Calculated properties

- rock-salt CsCl (space group Fm-3m, cubic): PBEsol average volume per atom 41.1 Å³/atom [measured: volume 43.24 Å³/atom (diffraction)]
- HgY (space group Pm-3m, cubic): revPBE average volume per atom 25.2 Å³/atom [measured: volume 24.92 Å³/atom (diffraction)]
- GaAl2P2As (space group P3m1): PET-MAD-S 1.6 (machine-learned potential) average volume per atom 21.2 Å³/atom
- Au, at 8 GPa: EAM (force field) average volume per atom 16.3 Å³/atom [measured: Au (Fm-3m) at ambient pressure: volume 16.96 Å³/atom (diffraction)]